Simulation summary

| Compound | Symmetry | Case | experiment | Theory | Remark | Result |
|---|---|---|---|---|---|---|
| bismuthinite (bismuth sulphide) | Pnma, #62 | - | - | BLYP | it relaxed far from the starting structure; without LO-TO splitting | top optical phonon 284 cm-1 |
| C15 HfV2 | Fd-3m, #227 | - | - | RPBE | - | spin moment of V 0.30 μB |
| Na2CdGe2S6 | Cc, #9 | - | volume 23.99 Å³/atom (296 K, diffraction) | r2SCANh | - | volume 24.3 Å³/atom |
| chalcopyrite silver selenogallate | - | - | refractive index 2.57 (chalcopyrite), size of the birefringence 0.033 (single crystal, negative (ne < no)) | HSE06 | of the electrons alone, at long wavelengths | refractive index 2.63; birefringence 0.0229 |
| FeTe2O5Br | P21/c | - | volume 16.67 Å³/atom (291 K, diffraction) | r2SCAN+D4 | - | volume 16.7 Å³/atom |
| AsI3 (arsenous iodide) | R-3, #148 | - | band gap 2.54 eV (single crystal, linear extrapolation to 0 K) | rVV10 | it relaxed far from the starting structure | calculated band gap 1.86 eV |
| RbBO2 (rubidium metaborate) | R-3c, #167 | structure from r2SCAN relaxation | - | diffusion Monte Carlo | - | cohesive energy 5.61 eV per atom |
| schafarzikite (FeSb2O4) | - | - | a = 8.609, c = 5.917 Å (tetragonal) | PBE0 | - | lattice constant a 8.704 Å; lattice constant c 5.919 Å |
| Ba2B10O17 | P-1, #2 | - | - | vdW-DF-cx | - | lattice constant a 6.722 Å; lattice constant b 9.816 Å; lattice constant c 9.970 Å; cell angle α 77.28 degrees; cell angle β 83.44 degrees; cell angle γ 73.69 degrees |
| LaRhO3 | Pnma | - | band gap 1.35 eV | MS2 | - | calculated band gap 1.22 eV |
| CsCl-type ZrRu | - | - | - | rev-vdW-DF2 | - | net moment 0.00 μB/atom |
| Heusler Rh2MnGe | - | - | - | LDA | - | energy of formation -0.34 eV/atom |
| L12 LuPt3 | Pm-3m | - | - | vdW-DF-cx | - | energy of formation -1.06 eV/atom |
| FeOCl (iron(III) oxychloride) | Pmmn, #59 | - | volume 16.47 Å³/atom (diffraction) | PBE | - | volume 18.5 Å³/atom |
| galena (PbS) | Fm-3m | - | electronic permittivity 16.8 (rocksalt, 300 K) | PBE | - | electronic permittivity 15.8 |
| LaOs2 | P63/mmc | - | - | revTPSS | - | net moment 0.00 μB/atom |
| C15 NbCo2 | - | - | formation enthalpy -13.7 kcal/mol (298 K) | MS2 | - | energy of formation -0.11 eV/atom |
| xenotime yttrium(III) phosphate | I41/amd, #141 | - | a = 6.88, c = 5.98 Å (xenotime, zircon type) | LDA | - | lattice constant a 6.812 Å; lattice constant c 5.961 Å |
| rhodochrosite (MnCO3) | R-3c | - | a = 4.777, c = 15.664 Å (calcite type (rhodochrosite), 299 K, X-ray diffraction) | AM05 | - | lattice constant a 4.756 Å; lattice constant c 15.541 Å |
| fluorite zirconium(IV) oxide | - | - | zone-centre LO phonon 680 cm⁻¹ (fluorite) | r2SCANh | - | highest phonon at Γ with LO-TO splitting 681 cm⁻¹; LO phonon at Γ 681 cm⁻¹ |
| CsCl-type thallium monobromide | Pm-3m, #221 | - | zone-centre TO phonon 43 cm⁻¹ (infrared reflectivity oscillator fit) | r2SCAN+rVV10 | without LO-TO splitting | top optical phonon 45 cm-1 |
| GdPt | Pnma, #62 | - | saturation moment per atom 3.35 μB (polycrystal, 4.2 K, spontaneous magnetization) | BEEF-vdW | - | net moment 3.57 μB/atom |
| RbPb2Br5 | I4/mcm, #140 | based on the r²SCAN-rVV10 crystal structure | optical gap 3.51 eV (tetragonal layered, powder, optical absorption spectroscopy) | G0W0 from r2SCAN | - | calculated least direct gap 4.88 eV |
| K3SmAs2S8 | C2/c, #15 | - | - | revPBE | - | energy of formation -0.89 eV/atom |